Calculations on N3 Y2 Zr1 (P-3m1, No. 164) (at 12 GPa) with MS-B86bl yield an atomic volume of 13 Å³ per atom.
With HSE06, we obtain for NiAs-type NbS (P6_3/mmc, No. 194) (-1.5% biaxial strain in the (10-10) plane) an atomic volume of 15 Å³ per atom. In the lab, unstrained NbS (P63/mmc) shows a volume of 15.42 Å³/atom (diffraction).